We ran r2SCAN on the strontium cadmium bismuth hydride SrCdBiH in P3m1, No. 156 and found that its density is 6.74 g cm⁻³, its energy above the convex hull of competing phases is 10 meV/atom and its atomisation energy per atom is 2.42 eV per atom.
We ran r2SCAN on OsBr2Cl2 in P-31m and found that its average volume per atom is 29.1 Å3/atom.
We ran r2SCAN on P₃N₃Br₈ in P1, No. 1 and found that its calculated smallest direct gap is 2.81 eV.
We ran r2SCAN+U on the potassium nickel fluoride K₂Ni₃F₁₂ in R3̄m, No. 166 (remark: the magnetic order is undecided) and found that its magnetic moment is 0.12 μB/atom.
We ran r2SCAN+rVV10 on Ga₂TeS₂ in I4₁md, No. 109 and found that its magnetic moment is 0.00 μB/atom.
We ran r2SCAN on ordered Na₀.₅Li₀.₅BeAs in P3̄m1, No. 164 and found that its magnetic moment is 0.00 μB/atom.
When rubidium tetrafluoroaluminate (RbAlF₄) in P4/mmm, No. 123 is calculated with an estimate of the branch point (r2SCAN), the branch-point energy E_BP above the valence-band edge is 3.75 eV.
When the nickel chromium oxide Ni₂CrO₅ in I4₁/amd, No. 141 is calculated with r2SCAN+U, the calculated bandgap is 0.58 eV.
When niobium dioxide bromide (NbO₂Br) in Pnma, No. 62 is calculated with r2SCAN+rVV10, the magnetic moment is 0.00 μB/atom.
We ran r2SCAN+U on CrKOCl₄ in I4, No. 79 and found that its average volume per atom is 27.5 Å3/atom.
We ran r2SCAN+rVV10 on La₄PI₅ in C2/c, No. 15 and found that its density is 5.42 g cm⁻³, its energy above the convex hull of competing phases is 40 meV/atom, its atomisation energy per atom is 4.44 eV per atom and its density of states at the Fermi level is 0.54 per eV per atom.
When huntite-type cerium scandium borate is calculated with r2SCAN, the maximum atomic magnetic moment μ_max is 0.96 μB, the magnetization is 0.05 T and the energy of the lowest non-ferromagnetic order relative to the ferromagnetic state is 0.0 meV per magnetic atom.
As measured, MnSb2S4 (Pnma) has a density of 4.512 g/cm³ (single crystal, 295 K, X-ray density, single-crystal X-ray diffraction). When monoclinic MnSb₂S₄ is calculated with r2SCAN+rVV10, the density is 4.31 g cm⁻³, the energy above the convex hull of competing phases is 2 meV/atom and the atomisation energy per atom is 3.59 eV per atom.
Experimentally, CuInS2 (I-42d) has a formation enthalpy of -222 kJ/mol, or -0.574 eV per atom (give or take 0.034, from 902 to 1,110 K, by Knudsen-cell mass spectrometry). When chalcopyrite copper indium sulfide in I4̄2d, No. 122 is calculated with PBE, the formation energy from the elements is -0.49 eV per atom.
We ran r2SCAN on the praseodymium cobalt aluminum oxide Pr₂CoAlO₆ in P2/c, No. 13 and found that its density is 7.15 g cm⁻³ and its energy above the convex hull of competing phases is -5 meV/atom.
When LiLuBeAs2 in P3m1 is calculated with r2SCAN, the modulus of rigidity (G) is 56.9 GPa and the Young's modulus is 136 GPa.